Within PBEsol, La2AgZn3 (space group #8) is found to have an E_f of -0.3 eV per atom. Within r2SCAN-L, Mo2RhS2Se4 (space group P3m1) (remark: doubtful: it includes the strain energy of another functional's geometry) is found to have an E_f of -0.5 eV per atom. Within OFR2, WRu2Ni (space group #139) is found to have an E_f of 0.0 eV per atom. Within optB88-vdW, Hf3Zr (space group Pmm2) is found to have an E_f of 0.0 eV per atom. Eu2Bi3 (space group Immm) was studied in PBEsol, where its E_f equals -0.8 eV per atom. KInS2 (space group #160) was studied in PET-OMAD-S (machine-learned potential), where its E_f equals -0.9 eV per atom. Within HSE06, ordered Ba0.5Ca0.5NiSi (space group #99) is found to have an E_f of -0.5 eV per atom. ordered In0.25Ga0.75Sb0.5As0.5 (space group #160) was studied in r2SCAN+SOC, where its E_f equals -0.3 eV per atom. Within r2SCAN, Ba2CuO2Br (space group #166) is found to have an E_f of -2.3 eV per atom. Mg6In2N (space group Fm-3m) was studied in r2SCAN, where its E_f equals -0.3 eV per atom. Within rMS-RPBEl, IST (space group #164) is found to have an E_f of -0.2 eV per atom. ordered Ba0.5Sr0.25Ca0.25 (space group #35) was studied in optB88-vdW, where its E_f equals 0.0 eV per atom. Mg4SnTe5 (space group #71) was studied in PBEsol, where its E_f equals -0.7 eV per atom. chalcopyrite cadmium germanium arsenide was studied in HSE06, where its E_f equals -0.2 eV per atom. Experimentally, it has a formation enthalpy of -64.8 kJ/mol. YPt2Li (space group I4/mmm) was studied in r2SCAN+SOC, where its E_f equals -0.9 eV per atom. CaAg (space group #63) was studied in PBEsol, where its E_f equals -0.3 eV per atom. When it is measured, the formation enthalpy is -56 kJ/mol, or -0.29 eV per atom (by solution calorimetry).